Computed values

formula; symmetry; case; experimental value; theory; remark; top optical phonon [cm⁻¹]
TiNbN2; Pmm2; -; -; PET-MAD-S 1.6 (machine-learned potential); without LO-TO splitting; 623
delta-ZrH2; #225; -; -; CHGNet 0.3.0 (machine-learned potential); without LO-TO splitting; 902
zinc-blende Sn0.5Ge0.5; -; -; -; DFT-r2SCAN; without LO-TO splitting; 238
hexagonal-diamond Ge; -; +2% uniaxial strain parallel to [11-20]; unstrained Ge (4-layer polytype, P63/mmc): highest zone-centre phonon 299 cm⁻¹ (powder, Raman); DFT-PBE; without LO-TO splitting; 273
La3ScO6; #156; -; -; SevenNet-0 (machine-learned potential); without LO-TO splitting; 610
Ba3SrZr2Hf2O12; #107; -; -; SevenNet-0 (machine-learned potential); without LO-TO splitting; 797
CuPt-ordered In0.5Ga0.5As; -; ε_biax = +2% in the (0001) plane; -; MACE-MPA-0 (machine-learned potential); without LO-TO splitting; 233
β-Zr2N2S; -; -; -; DFT-r2SCAN; without LO-TO splitting; 647
cubic SrHfO3; #221; -; -; PET-OMAD-S (machine-learned potential); without LO-TO splitting; 578
MgZnSSe; P3m1; +3% biaxial strain in the (0001) plane, other dimensions held; -; DFT-PBE; without LO-TO splitting; 308
CdCl2-type NiCl2; -; (0001) in-plane biaxial strain of +2%, no out-of-plane cell relaxation; -; rev-vdW-DF2; without LO-TO splitting; 254
LiAgB2Si2; #164; -; -; PET-OMat-S (machine-learned potential); without LO-TO splitting; 775
2H-SnS2; #164; -; highest zone-centre phonon 339 cm⁻¹ (single crystal, room-temperature far-infrared reflectivity); PBEsol+D3(BJ); without LO-TO splitting; 338
NbSe2; -; 2D form, in-plane strain: +1%, biaxial; -; DFT-PBE; without LO-TO splitting; 279
2H-WSe2; -; -; highest zone-centre phonon 310 cm⁻¹ (resonant Raman scattering); r²SCAN+rVV10; without LO-TO splitting; 309
BaSrTi2O6; #25; pressurized to 3 GPa; -; DFT-PBEsol; without LO-TO splitting; 736
SiS2; #14; ε_biax = +1% in the (100) plane; unstrained SiS2 (bulk chain structure of edge-sharing tetrahedra, Ibam): highest zone-centre phonon 630 cm⁻¹ (Raman); PET-OMAD-S+D3(BJ) (machine-learned potential); without LO-TO splitting; 594
ZnSiN2; #156; -; -; DFT-PBEsol; without LO-TO splitting; 1000
ordered Sc0.6Ga0.4N; #12; -; -; MACE-MPA-0 (machine-learned potential); without LO-TO splitting; 591
ZrGeSiN4; #24; -; -; PET-OMAD-S (machine-learned potential); without LO-TO splitting; 843
CsCl-type RuSi; #221; -; -; PET-MAD-S 1.6 (machine-learned potential); without LO-TO splitting; 246
WS2; #194; (0001) in-plane biaxial strain of +2%, no out-of-plane cell relaxation; unstrained WS2 (P63/mmc): highest zone-centre phonon 438.3 cm⁻¹ (powder, 300 K, infrared reflectance); PBE+D3(BJ); without LO-TO splitting; 427
Al3As2Sb; #156; -0.75% uniaxial strain parallel to [0001]; -; PET-MAD-S 1.6 (machine-learned potential); without LO-TO splitting; 372
AlB2-type ThNi2; -; -; -; DFT-r2SCAN; without LO-TO splitting; 234